DFT results

At the WC level, a (1 0 0) slab of α-Pt$_2$Si (6.0 Å film) shows a vacuum work function of 5.1 eV. In the lab, Pt2Si (I4/mmm) shows a work function of 5.17 eV (photoemission in ultrahigh vacuum). At the DFT (r2SCAN) level, SnZr$_3$Ba$_4$O$_{12}$ (space group P4/mmm) shows a cell parameter a of 4.194 Å and a lattice constant c of 16.70 Å. At the PW91 level, a (1 0 0) slab of Na$_3$HF$_2$ (space group C2/m) (10.0 Å film) shows an electron affinity (EA) of 1.0 eV. According to DFT (PBE), a (1 0 0) slab of ordered In$_{0.8}$Al$_{0.2}$Sb (space group Imm2) (6.9 Å film) has a calculated band gap of 0.2 eV. At the DFT (PBE) level, a (1 0 0) slab of C49 TiSi$_2$ (space group Cmcm) (5.3 Å film) shows an average DOS within approximately ±0.2 eV of the Fermi level of 0.934 states/eV per atom. At the DFT-LDA level, a (0 1 0) slab of ZnMg$_2$O$_3$ (space group Immm) (6.3 Å film) shows an ionization potential (IP) of 5.3 eV. According to MACE-MPA-0+D3(BJ) (machine-learned potential), monoclinic ZrO$_2$ has a mean atomic volume of 12 Å3/atom. Experimentally, it has a volume of 11.73 Å³/atom (298 K, diffraction). According to PBE0@PBE, a (11$\bar{2}$0) slab of ordered Cd$_{0.5}$Zn$_{0.5}$Te (space group R3m) (4.4 Å film) has a calculated band gap of 3.6 eV.